| Compound | Symmetry | Case | Method | Remark | Result | lab value |
|---|---|---|---|---|---|---|
| InO | P41212 | - | r2SCAN+D3(BJ) | - | computed smallest direct gap 2.975 eV | - |
| Nb3Ir2 | P4/mmm | - | r²SCAN | - | density of states within about 0.2 eV of the Fermi level 0.895 states/eV per atom | - |
| NbHfCdC | P2/m, No. 10 | - | MACE-MPA-0 (machine-learned potential) | - | shear modulus (Hill average) 58.39 GPa; Young's modulus (Hill average) 150.7 GPa; Poisson's ratio (Hill average) 0.291; longitudinal speed of sound in a polycrystal 4.527 km/s; transverse speed of sound in a polycrystal 2.459 km/s; elastic Debye temperature 317.6 K | - |
| Al3CuRu | I4mm, No. 107 | +6.75% shear deformation between [110] and [001] | r²SCAN | - | reflectance at 589 nm 49.33 %; refractive index at 589 nm 3.186; extinction coefficient at 589 nm 2.762; refractive index at 193 nm 1.551; extinction coefficient at 193 nm 2.539 | - |
| SnCd4SiO8 | P2/m, No. 10 | under 1.5 GPa | PBEsol | doubtful | hole mass (harmonic mean over directions) 4.873 m_e | - |
| MgHg3STe3 | Pmm2 | - | HSE06 | doubtful | computed smallest direct gap 0.617 eV | - |
| copper(I) dicyanamide | Cmcm, No. 63 | under uniaxial strain of +1% in the [001] direction | rev-vdW-DF2 | - | volume 13 Å³ per atom | - |
| TaSiGe | P3112 | - | PBEsol | doubtful: the average over energy may be far from the value at the Fermi level itself, and can even change the other way | density of states within about 0.2 eV of the Fermi level 0.356 states/eV per atom | - |
| Be3ZnTe3S | Imm2 | Cm order with 42% unlike pairs | HSE12 | - | computed band gap 2.8 eV | - |
| GaScY2N4 | I-4m2, No. 119 | - | PET-MAD-S 1.6 (machine-learned potential) | - | lowest optical phonon at the zone centre (negative if imaginary) -208.5 cm⁻¹ | - |
| SnZrSe2S2 | P-4, No. 81 | +1.6% isotropic strain within the (110) plane | SevenNet-0 (machine-learned potential) | - | energy relative to the unstrained cell 0.899 meV/atom; mean in-plane stress, positive in tension 0.277 GPa | - |
| MoRb2OCl5 | I4mm, No. 107 | - | SevenNet-l3i5 (machine-learned potential) | - | volume 29 Å³ per atom | - |
| carbon dioxide | Pnma, No. 62 | under 4 GPa | LDA | - | lowest optical phonon at the zone centre (negative if imaginary) 69.74 cm⁻¹ | - |
| Ca3GeO | Imma, No. 74 | under uniaxial strain of +2.25% in the [010] direction | HSE06 | - | computed band gap 0.5 eV | unstrained Ca3GeO (Imma): band gap = 0.8 eV (powder, diffuse reflectance) |
| Cu5Ru | P4/mmm, No. 123 | - | HSE06 | - | computed band gap 0.0 eV | - |
| Ni2Pt2GeSi | P4mm, No. 99 | - | PBEsol | without LO-TO splitting | highest zone-center phonon 434 cm⁻¹ | - |
| Sr2TeSe2 | I4/mmm, No. 139 | - | r²SCAN | - | hole mass (harmonic mean over directions) 0.593 m_e | - |
| Sn4Pd2CaSrSi2 | C2, No. 5 | - | HSE06 | - | computed band gap 0.0 eV | - |
| CaSnBr4 | C2/m | - | r2SCAN+rVV10 | - | volume 33 Å³ per atom | - |
| indium monosulfide | Pnnm, No. 58 | +3.38% shear deformation between [010] and [100] | r2SCANh | - | computed band gap 2.3 eV | unstrained InS (orthorhombic, Pnnm): band gap = 2.11 eV (single crystal, 10 K, optical absorption) |
| PbCaBa | Pnma, No. 62 | under 3 GPa | r²SCAN | - | volume 36 Å³ per atom | - |
| COTe | R3m, No. 160 | under 2 GPa | HLE17 | - | computed band gap 2.8 eV | - |
| Sc2Fe6N | P4/mmm, No. 123 | same cell size and shape as Fe6Ga2N | LDA | - | density of states within about 0.2 eV of the Fermi level 1.044 states/eV per atom; spin polarisation near the Fermi level -28.61 %; largest spin moment on one atom 1.787 μB | - |
| Au2PtSc | P4/mmm, No. 123 | same cell size and shape as ScPtPd2 | SevenNet-0 (machine-learned potential) | - | shear modulus (Hill average) 38.73 GPa; Young's modulus (Hill average) 109.7 GPa; elastic constant C11 261.1 GPa; elastic constant C12 209.2 GPa; elastic constant C13 191.6 GPa; elastic constant C33 271.2 GPa | - |